Calculated properties

We ran PBEsol on RbKSn2O3 (R-3m) and found that its elastic constant C33 is 52.83 GPa, its elastic constant C44 is 10.06 GPa, its highest zone-centre vibration of the computed cell is 678.5 cm⁻¹, its Poisson's ratio (Hill average) is 0.234, its longitudinal speed of sound in a polycrystal is 3.602 km/s and its transverse speed of sound in a polycrystal is 2.124 km/s. We ran PBEsol on a CeCu2Ge2(100) slab (I4/mmm) (4.1 Å thick) and found that its surface energy is 1.53 J/m2. We ran PBEsol on Ga3AlAs2N2 (Pm) and found that its density of states within about 0.4 eV of the Fermi level is 0.070 states/eV per atom and its energy of mixing from Ga3AlN4 and Ga3AlAs4 in the Pm structure is 215.8 meV/atom. We ran PBEsol on In2GaAlSb4 (P3m1) and found that its volume is 31.7 Å³/atom. When dinickel silicide (P-62m) is calculated with PBEsol, the calculated band gap is 0.00 eV. In experiments on Ni2Si (Pnma), the band gap is 0 eV (metallic, no gap). When the As_{Se} defect (site 4 of 4) in WSSe (Cm) (12.5% As doping) is calculated with LDA, the calculated widest gap near the Fermi level is 0.706 eV and the calculated gap between filled and empty levels is 0.000 eV. In the lab, WSSe (P3m1) shows an optical gap of 1.84 eV (film, 1 layer, photoluminescence band centre). When a two-dimensional structure of carbon (Fmmm) (1-layer slab) is calculated with r2SCAN+rVV10, the cleavage energy is 0.36 J/m2. We ran PBEsol on Cs2Y2Hg2SeS5 (Amm2) and found that its mean electron effective mass is 0.28 m_e. We ran PBEsol on a two-dimensional structure of NiTiCl6 (R3) (2-layer-thick film) (remark: doubtful) and found that its hole mass (harmonic mean over directions) is 3.772 m_e. When the neutral V_{Se} defect (site 3 of 4) in TaMo3Se8 (P-6m2) (periodic cell with 36 atoms) is calculated with GFN1-xTB (tight binding), the density of states within about 0.4 eV of the Fermi level is 0.330 states/eV per atom. When the Pb_{Al} defect in InAlSb2 (R3m) (substituted fraction x = 1/7) is calculated with PET-OMAD-S (machine-learned potential), the substitution energy is 0.76 eV. We ran LDA on a two-dimensional structure of MoPBr (R3m) (1-layer slab) (remark: doubtful: it includes the strain energy of another functional's geometry) and found that its formation energy is -0.29 eV/atom. When a neutral Zn vacancy in InGaZnO4 (R3m) (28-atom cell) is calculated with PBE+D3, the calculated widest gap near the Fermi level is 1.462 eV and the calculated gap between filled and empty levels is 0.030 eV. When undoped InGaZnO4 (R-3m) is measured, the band gap is 3.5 eV (single crystal). When the P_{S} defect in 3R-tantalum carbosulfide (substituted fraction x = 1/14) is calculated with PBE+D3(BJ), the lattice constant a is 3.256 Å, the lattice constant c is 25.07 Å, the mean distance from the doped site to its 3 nearest neighbours is 2.513 Å and the change in volume per atom is -0.468 %. We ran r2SCAN on Ni2AsSb (P-6m2) and found that its density of states within about 0.4 eV of the Fermi level is 0.488 states/eV per atom. We ran r2SCAN on a neutral Si-on-C antisite in GeSi4C (P3m1) (24-atom cell) and found that its density of states within about 0.4 eV of the Fermi level is 0.091 states/eV per atom. When a two-dimensional structure of aluminum chloride (C2/m) (2-layer-thick film) is calculated with LDA, the ionization energy is 7.65 eV. When a Cu3Au-type La3In(111) slab (8.8 Å thick) is calculated with PBEsol, the density of states within about 0.2 eV of the Fermi level is 1.321 states/eV per atom. We ran WC on AuYS2 (P3m1) and found that its volume is 23.6 Å³/atom. We ran PBE on KO4I (I41/a) and found that its calculated band gap is 2.34 eV. When a neutral S-on-Se antisite (site 2 of 2) in Zn2SSe (P3m1) (32-atom cell, from the pure elements) is calculated with rev-vdW-DF2 (remark: doubtful: it includes the strain energy of another functional's geometry), the formation energy is -0.50 eV. When the Sb_{Si} defect (site 1 of 2) in Ge3Si2C (P3m1) (substituted fraction x = 1/8) is calculated with PBEsol, the density of states within about 0.4 eV of the Fermi level is 0.161 states/eV per atom. When chalcopyrite copper gallium sulfide (I-42d) is calculated with SCAN (remark: doubtful: it includes the strain energy of another functional's geometry), the formation energy is -0.69 eV/atom. When Ag2CuSn (Pmn21) is calculated with PET-OMat-S (machine-learned potential) (remark: without LO-TO splitting), the highest zone-center phonon frequency is 160 cm-1.